{"compound": "F6 In2 Ti1", "space_group": "#164", "method": "WC", "theoretical lowest direct bandgap [eV]": 3.217}
{"compound": "S6 Se2 Sn3 Ti1", "space_group": "#5", "system": "+0.8% biaxial strain in the (100) plane", "method": "PBEsol", "remark": "doubtful: the gap is so narrow that the bands may be crossed or inverted", "theoretical lowest direct bandgap [eV]": 0.114}
{"compound": "Ni1 S4 Zr2", "space_group": "#8", "method": "HSE06", "theoretical lowest direct bandgap [eV]": 0.791}
{"compound": "Ba1 Ge3 O4", "space_group": "#190", "system": "+2.4% biaxial strain in the (10-10) plane", "method": "GW (G₀W₀@HSE06)", "theoretical lowest direct bandgap [eV]": 3.831}
{"compound": "Ba1 Cd2 P2", "space_group": "#164", "system": "-3% biaxial strain in the (11-20) plane", "method": "TPSS", "theoretical lowest direct bandgap [eV]": 0.894, "experiment": "unstrained Ba1 Cd2 P2 (P-3m1): band gap = 1.51 eV (extrapolated with Varshni's formula, for 0 K, by photoluminescence)"}
{"compound": "Ge3 N8 Si3", "space_group": "#146", "system": "+1.5% biaxial strain in the (0001) plane", "method": "evGW0@r²SCAN", "theoretical lowest direct bandgap [eV]": 4.809}
{"compound": "RbK2Cu3Sb2", "space_group": "R-3m", "system": "on the lattice of RbK2Cu3As2", "method": "HSE06", "theoretical lowest direct bandgap [eV]": 1.692, "isotropic shear modulus μ (Hill approximation) [GPa]": 16.01, "VRH-averaged elastic modulus E [GPa]": 41.94, "single-crystal elastic constant C11 [GPa]": 54.13, "single-crystal elastic constant C12 [GPa]": 26.12, "single-crystal elastic constant C13 [GPa]": 26.50}
{"compound": "C5H12S4", "space_group": "#82", "method": "DD-RSH-CAM", "theoretical lowest direct bandgap [eV]": 7.449}
{"compound": "Hf1 S3 Se1 Ti1", "space_group": "#8", "system": "+5.4% shear strain between [001] and [010]", "method": "r²SCAN+D3(BJ)", "theoretical lowest direct bandgap [eV]": 0.539}
{"compound": "Ba1 Ca2 Se8 Sr1", "space_group": "#89", "system": "on the lattice of BaSrCa2Te8", "method": "PBEsol+D3", "theoretical lowest direct bandgap [eV]": 1.268}
{"compound": "cyclododecasulfur (S)", "system": "at 1.5 GPa", "method": "HSEsol", "theoretical lowest direct bandgap [eV]": 3.075}
{"compound": "8H-SiC", "space_group": "P63mc", "system": "-2.4% biaxial strain in the (11-20) plane", "method": "LDA", "theoretical lowest direct bandgap [eV]": 2.767, "experiment": "unstrained SiC (3C, F-43m): smallest direct gap = 6.0 eV (298 K)"}
{"compound": "Ba1 Cu2 O2", "space_group": "#141", "method": "HSE06", "theoretical lowest direct bandgap [eV]": 2.684}
{"compound": "N9 Sb1", "space_group": "#148", "system": "at 2 GPa", "method": "r²SCAN+D3(BJ)", "theoretical lowest direct bandgap [eV]": 2.751}
{"compound": "Ga1 In1 P2", "space_group": "#156", "system": "+3% biaxial strain in the (0001) plane, other dimensions held", "method": "r²SCAN-L", "theoretical lowest direct bandgap [eV]": 0.524, "experiment": "unstrained Ga0.5In0.5P (alloy, F-43m): band gap = 1.9 eV (298 K, direct, random alloy (disordered Ga/In))"}
{"compound": "In1 O4 Ta1", "space_group": "#63", "method": "HSE06", "theoretical lowest direct bandgap [eV]": 5.024, "harmonic average of the effective mass of holes over crystal directions [m_e]": 1.384}
{"compound": "Ba3 C3 N3 Rh1", "space_group": "#176", "method": "r2SCAN", "theoretical lowest direct bandgap [eV]": 1.172}
{"compound": "Cd1 N2 Ti1", "space_group": "#156", "system": "on the lattice of ZnTiN2", "method": "DD-r²SCANH", "theoretical lowest direct bandgap [eV]": 2.440}
{"compound": "C7H7ClO4", "space_group": "P-1", "method": "mBJ", "theoretical lowest direct bandgap [eV]": 3.510}
{"compound": "Cd1 Hg4 S3 Te2", "space_group": "#44", "method": "r²SCANh", "theoretical lowest direct bandgap [eV]": 0.228}
{"compound": "CAl4Cl6O", "space_group": "R3m", "method": "MS1", "theoretical lowest direct bandgap [eV]": 2.978}
{"compound": "zincblende CuI", "method": "PBE0", "theoretical lowest direct bandgap [eV]": 2.736, "experiment": "band gap = 2.95 eV (298 K)"}
{"compound": "C1 O3 Pb1", "space_group": "#59", "method": "RS-DDH", "theoretical lowest direct bandgap [eV]": 5.574, "experiment": "C1 O3 Pb1 (Pnma): band gap = 4.4 eV"}
{"compound": "C8H14O6S2", "space_group": "#2", "method": "r²SCAN+D3(BJ)", "theoretical lowest direct bandgap [eV]": 5.013}
{"compound": "Cd1 I6 Mg2", "space_group": "#12", "method": "HSE06+D3", "theoretical lowest direct bandgap [eV]": 3.672, "harmonic average of the effective mass of holes over crystal directions [m_e]": 0.740}
{"compound": "paraelectric LiTaO3", "system": "+4.5% shear strain between [0001] and [1-100]", "method": "HSE06", "theoretical lowest direct bandgap [eV]": 4.806, "elastic strain energy [meV atom⁻¹]": 8.447, "shear stress τ [GPa]": 5.655, "experiment": "unstrained LiTaO3 (R3c): smallest direct gap = 4.9 eV (298 K)"}
{"compound": "Mg2SnS4", "space_group": "P-3m1", "method": "GLLB-SC", "theoretical lowest direct bandgap [eV]": 3.401, "experiment": "Mg2SnS4 (orthorhombic, Pnma): band gap = 2.05 eV (approximate)"}
{"compound": "ZrGeO4", "space_group": "I41/a", "system": "-1.5% biaxial strain in the (001) plane, other dimensions held", "method": "HSEsol", "theoretical lowest direct bandgap [eV]": 6.094}
{"compound": "coesite (SiO2)", "system": "+1.6% biaxial strain in the (010) plane", "method": "evGW@r²SCAN", "theoretical lowest direct bandgap [eV]": 9.667, "experiment": "unstrained SiO2 (P42/mnm): optical gap = 8.75 eV (single crystal, 290 K, optical absorption threshold)"}
{"compound": "Cs1 Ge1 S5 Ta1", "space_group": "#2", "system": "+2.4% biaxial strain in the (001) plane", "method": "SOGGA11", "theoretical lowest direct bandgap [eV]": 1.389}
{"compound": "C2 N2 S2 Se1", "space_group": "#62", "system": "at 0.5 GPa", "method": "GW (G₀W₀@HSE06)", "theoretical lowest direct bandgap [eV]": 4.812}
{"compound": "O6 Sn2 Zr1", "space_group": "#162", "method": "r2SCAN", "theoretical lowest direct bandgap [eV]": 3.901}